Simulation summary

crystal	symmetry	system	functional	remark	result	observed
Fe2Co4PbSi	R-3m	ε_biax = +1% in the (0001) plane, all other strains zero	PBE	-	mean distance to the nearest neighbour 2.384 Å; shortest distance from Si to its first shell of neighbours 2.261 Å; longest distance from Si to its first shell of neighbours 2.466 Å	-
Ge5Si	Imm2	-3% axial strain in the [100] direction	RPBE	without LO-TO splitting	top optical phonon 368 cm⁻¹	-
copper monoselenide	P4/nmm	-0.8% axial strain in the [110] direction	r2SCAN+rVV10	without LO-TO splitting	top optical phonon 237 cm⁻¹	unstrained CuSe (hexagonal CuSe, P63/mmc): highest zone-centre phonon 262 cm⁻¹ (powder, micro-Raman spectroscopy)
Al4P3As	I-42m	under biaxial strain of -0.5% in the (001) plane	rSCAN	-	mean electron mass 0.31 electron masses	-
Ga2NP	R3m	-	PBE	-	volume 16.4 Å³ per atom	-
Cd3Hg3P4	P-42m	-	PET-OMat-S (machine-learned potential)	-	lowest optical phonon at the zone centre (negative if imaginary) -46.48 cm⁻¹	-
cristobalite silicon dioxide	P41212	under biaxial strain of +3% in the (110) plane	LDA	-	hole mass (harmonic mean over directions) 1.720 m_e	-
BN	P-6m2	-	LDA	without LO-TO splitting	top optical phonon 1393 cm⁻¹	BN (hexagonal, P63/mmc): highest zone-centre phonon 1370 cm⁻¹ (Lorentz oscillator parameters from literature infrared data)